At the r2SCAN meta-GGA level, rhombohedral Mg5Au (R32, no. 155) shows a density of states within about 0.2 eV of the Fermi level of 0.279 states/eV per atom. According to DFT (PBEsol), cubic nickel disilicide (Fm-3m, no. 225) has an energy of formation of -0.45 eV/atom. As measured, it has a formation enthalpy of -94.2 kJ/mol (298 K). According to DFT (PBEsol), Pt substituting for Ni in Ni3C (R-3c) (1 in 24) has a lattice constant a of 4.568 Å, a lattice constant c of 12.87 Å, a mean distance from the doped site to its 2 nearest neighbours of 1.995 Å and a change in volume per atom of 1.885 %. According to DFT (PBEsol), trigonal AuCuSn2(10-10) surface (P-3m1, no. 164) (t_film = 3.7 Å) has a work function of 4.40 eV. At the DFT (PBEsol) level, the (100) surface of AlTaO4 (C2/m) (5.8 Å film) shows a mean distance to the nearest neighbour of 1.847 Å, a distance between the film's outermost nuclei of 4.086 Å and a shortest distance between two atoms of 1.799 Å. At the DFT (PBE) level, the neutral hafnium vacancy (V_Hf) in m-hafnium oxide (supercell size: 24 atoms) shows a mean outward shift of the defect site's first shell of neighbours of 0.187 Å and a largest shift of a host atom of 0.329 Å. At the DFT-LDA level, orthorhombic ZrTiSi2 (Pmc2_1, no. 26) shows a lattice constant a of 3.672 Å, a lattice constant b of 5.101 Å, a lattice constant c of 6.687 Å, a density of 5.177 g/cm³, a mean distance to the nearest neighbour of 2.511 Å and a shortest distance between two atoms of 2.406 Å. At the HSE06 hybrid DFT level, an ultrathin sheet of hexagonal germanium carbide (P6_3/mmc, no. 194) (layer count 3) shows an electron affinity of 3.90 eV. At the DFT-LDA level, Sc2AlN3 (Cmc21) shows a calculated band gap of 0.68 eV. According to DFT (PBEsol), a sheet of In3Ga3S3TeSe2 (remark: doubtful: the cell and its end members may not have kept one structure) has an energy of mixing from InGaSSe and InGaSTe as such sheets of -3.197 meV/atom. According to rev-vdW-DF2, an ultrathin sheet of rhombohedral PbSnGeTe4 (R3m, no. 160) (layer count 2) (remark: doubtful) has a work function of 5.43 eV. According to DFT-LDA, trigonal NbMoSe3Te (P3m1, no. 156) has a density of states within about 0.4 eV of the Fermi level of 0.470 states/eV per atom. At the PBE+D3(BJ) level, Al2B2PN3 (Pm) (remark: doubtful: it includes the strain energy of another functional's geometry) shows an energy of formation of -0.57 eV/atom. According to SevenNet-0 (machine-learned potential), the neutral oxygen vacancy (V_O) (site 1 of 3) in orthorhombic HfTi3O8 (Cmmm, no. 65) (supercell size: 24 atoms, reference: pure elements) has a defect formation energy of 4.59 eV. According to PET-OMat-S+D3(BJ) (machine-learned potential), an ultrathin sheet of monoclinic TlGa3Ge4Te4 (Cm, no. 8) (1-layer slab) has an energy of formation of -0.10 eV/atom. At the SevenNet-0+D3(BJ) (machine-learned potential) level, monoclinic Hf2ZrS2Se4 (Cm, no. 8) shows a shear modulus (Hill average) of 21.16 GPa, a Young's modulus (Hill average) of 53.27 GPa and a Poisson's ratio (Hill average) of 0.259. At the DFT (PBEsol) level, orthorhombic hafnium silicate(010) surface (Cmmm, no. 65) (t_film = 13.1 Å) shows an ionization energy of 7.23 eV. At the DFT-LDA level, a (100) slab of Nb2Mo3 (t_film ≈ 13 Å, surface ∥ parent {211}_cubic) shows a work function of 4.28 eV. At the r2SCAN meta-GGA level, rock-salt thorium monosulfide(110) surface (t_film = 8.0 Å) shows a work function of 3.06 eV. As measured, ThS (Fm-3m) has a work function of 3.4 eV (Richardson constant 100 A/cm2K2). According to r2SCAN meta-GGA, chalcopyrite zinc germanium arsenide has a lattice constant a of 5.682 Å and a lattice constant c of 11.18 Å. When it is measured, a = 5.67, c = 11.15 Å. At the DFT-LDA level, an ultrathin sheet of Janus SnSSe (layer count 3) shows a cleavage energy of 0.20 J/m2. At the HSE06@PBE level, tetragonal MgZnO2 (I4_1/amd, no. 141) shows a calculated band gap of 3.49 eV. Experimentally, MgZnO2 (alloy, P63mc) has a band gap of 4.5 eV (film). At the HSEsol level, orthorhombic mercuric sulfate(100) surface (Pmn2_1, no. 31) (t_film = 13.1 Å) shows an ionization energy of 8.70 eV. According to WC, a fluorine atom occupying an oxygen lattice site (F_O) in tetragonal cupric oxide (P4_2/mmc, no. 131) (1 out of 16) (remark: doubtful: it includes the strain energy of another functional's geometry) has a substitution energy of -0.45 eV.